DFT results

| compound | symmetry | case | theory | computed energy band gap [eV] | experiment |
|---|---|---|---|---|---|
| orthorhombic CdGeLa2 | Amm2, orthorhombic | keeping the La2CdSi lattice | WC | 0.00 | - |
| rhombohedral K2O3Sn2 | R-3m, rhombohedral | - | GW (G0W0 from PBE) | 2.00 | - |
| Tl4Ga4SSe7 | P3m1 | - | HSE06@PBE | 0.29 | - |
| cuprite (Cu2O) | - | (110) biaxial strain, ε = +2.4% | GW (G0W0 from PBE) | 1.07 | unstrained Cu2O (Pn-3m): band gap = 2.0 eV (0 K) |
| tetragonal ordered CsGeCl1.5Br1.5 | P-4m2, tetragonal | under an applied pressure of 0.5 GPa | hybrid DFT (HSE06) | 1.28 | - |
| Ba2YNbO6 | Fm-3m | +1.5% uniaxial strain along [111], other dimensions held | HSE06@PBE | 4.76 | unstrained Ba2YNbO6 (Fm-3m): band gap = 3.8 eV (powder, diffuse reflectance) |
| WMoO4 | P-6m2 | -1% uniaxial strain along [1-100] | hybrid DFT (HSE06) | 1.05 | - |
| orthorhombic Al4Bi2O9 | Pbam, orthorhombic | strained +4.5% in shear between [001] and [010] | DFT (PBEsol) | 2.68 | - |